Simulation summary

ωB97X predicts that CoGa2S4 in I-4 has a calculated widest gap near the Fermi level of 7.542 eV, a calculated gap between filled and empty levels of 7.542 eV and a largest spin moment on one atom of 2.542 μB.
r²SCAN gives a palladium atom occupying a copper lattice site (Pd_Cu) in a sheet of Cu2SnCl6 (1 out of 8) (remark: doubtful: the moment doesn't fit the electron count, so bands are partly filled on this k-mesh) a calculated widest gap near the Fermi level of 0.968 eV and a calculated gap between filled and empty levels of 0.000 eV.
HSE06 gives a cadmium atom occupying an aluminum lattice site (Cd_Al) in AlSnO3 in #162 (1 out of 6) a calculated widest gap near the Fermi level of 2.608 eV, a calculated gap between filled and empty levels of 0.000 eV, a net spin moment of the cell of 1 μB and a largest spin moment on one atom of 0.116 μB.
PBE0 predicts that Pb substituting for Ga (site 4 of 4) in Ga4BNP4 in R3m (1 in 12) has a calculated widest gap near the Fermi level of 1.207 eV, a calculated gap between filled and empty levels of 0.824 eV, a net spin moment of the cell of 1 μB and a largest spin moment on one atom of 0.136 μB.
HSE06 predicts that a cobalt atom occupying a vanadium lattice site (Co_V) in VIn2AlO6 in #146 (1 out of 4) (remark: doubtful: the run may have ended in a false, metastable or unconverged electronic or spin state) has a calculated widest gap near the Fermi level of 1.713 eV and a calculated gap between filled and empty levels of 0.000 eV.
B3LYP predicts that a neutral germanium antisite on the silicon site (Ge_Si) in GeSiO4 in #113 (simulation box of 24 atoms) has a calculated widest gap near the Fermi level of 5.382 eV and a calculated gap between filled and empty levels of 5.382 eV.
HSE06 gives Cl substituting for F in CsSrF3 in Pm-3m (1 in 21) a calculated widest gap near the Fermi level of 7.432 eV and a calculated gap between filled and empty levels of 7.432 eV.
HISS gives wurtzite-derived zinc silicon nitride a calculated widest gap near the Fermi level of 5.751 eV and a calculated gap between filled and empty levels of 5.751 eV.
MS1 gives a phosphorus atom occupying a tin lattice site (P_Sn) (site 2 of 4) in Sn2GeSi2 in #1 (1 out of 12) a calculated widest gap near the Fermi level of 0.377 eV and a calculated gap between filled and empty levels of 0.000 eV.
optB86b-vdW gives TiSnS4 in P-3m1 a calculated widest gap near the Fermi level of 0.334 eV and a calculated gap between filled and empty levels of 0.334 eV.
r²SCAN predicts that a tin atom occupying a scandium lattice site (Sn_Sc) in ReO3-type scandium trifluoride (1 out of 8) has a calculated widest gap near the Fermi level of 4.209 eV and a calculated gap between filled and empty levels of 0.109 eV.
vdW-DF2 gives N substituting for O in K2H2MnOF5 in P21/m (1 in 4) (remark: not the ground state; doubtful: the moment doesn't fit the electron count, so bands are partly filled on this k-mesh) a calculated widest gap near the Fermi level of 0.631 eV and a calculated gap between filled and empty levels of 0.000 eV.
BLYP predicts that Ga4Al4NP7 in #8 has a calculated widest gap near the Fermi level of 0.351 eV and a calculated gap between filled and empty levels of 0.351 eV.
Measurements on CdZn3Se4 (alloy, F-43m) find a band gap of 2.46 eV (film, 15 K, photoluminescence). HSE06 predicts that B substituting for Zn (site 1 of 3) in CdZn3Se4 in Cm (1 in 12) has a calculated widest gap near the Fermi level of 1.721 eV and a calculated gap between filled and empty levels of 0.000 eV.
MN12-SX predicts that Sr3GeN3 in R-3 has a calculated widest gap near the Fermi level of 0.839 eV and a calculated gap between filled and empty levels of 0.582 eV.
HSE06 predicts that a neutral S-on-Se antisite in CsAcSSe in R3m (28-atom cell) has a calculated widest gap near the Fermi level of 3.538 eV and a calculated gap between filled and empty levels of 3.538 eV.
In the lab, undoped Sr3Ti2O7 (layered perovskite, I4/mmm) shows a band gap of 3.2 eV. PBEsol gives a lead atom occupying a titanium lattice site (Pb_Ti) in Ruddlesden–Popper Sr3Ti2O7 (1 out of 4) a calculated widest gap near the Fermi level of 2.052 eV and a calculated gap between filled and empty levels of 2.052 eV.
HSE06 gives a neutral Te-on-Pb antisite in Pb3Mn3P2TeO14 in P321 (46-atom cell) (remark: not the ground state) a calculated widest gap near the Fermi level of 2.961 eV, a calculated gap between filled and empty levels of 2.961 eV, a net spin moment of the cell of 30 μB and a largest spin moment on one atom of 4.315 μB.
HSE06 predicts that a selenium atom occupying a sulfur lattice site (Se_S) (site 5 of 6) in NaP2SbS6 in #4 (1 out of 24) (remark: doubtful: the cell isn't fully relaxed) has a calculated widest gap near the Fermi level of 3.088 eV and a calculated gap between filled and empty levels of 3.088 eV.
HSE06 gives a neutral Mn interstitial in Ca5MnSe6 in C2/m (36-atom cell) a calculated widest gap near the Fermi level of 1.700 eV, a calculated gap between filled and empty levels of 0.000 eV, a net spin moment of the cell of 18 μB and a largest spin moment on one atom of 4.658 μB.
LC-ωPBE gives an antimony atom occupying a tin lattice site (Sb_Sn) in Ag2FeSnSe4 in #31 (1 out of 4) (remark: doubtful) a calculated widest gap near the Fermi level of 4.827 eV and a calculated gap between filled and empty levels of 4.827 eV.
AM05 gives a tellurium atom occupying an arsenic lattice site (Te_As) (site 3 of 3) in Ga7P2As5 in #119 (1 out of 10) a calculated widest gap near the Fermi level of 0.723 eV and a calculated gap between filled and empty levels of 0.000 eV.
r2SCAN+D3(BJ) predicts that a neutral Te vacancy in Mg2Al2Se3Te2 in P-3m1 (63-atom cell) has a calculated widest gap near the Fermi level of 1.438 eV and a calculated gap between filled and empty levels of 1.438 eV.
In the lab, Cu2ZnSiTe4 (I-42m) shows a band gap of 1.47 eV (stannite, 300 K, direct). HSE06 gives stannite Cu2ZnSiTe4 in #121 a calculated widest gap near the Fermi level of 1.160 eV and a calculated gap between filled and empty levels of 1.160 eV.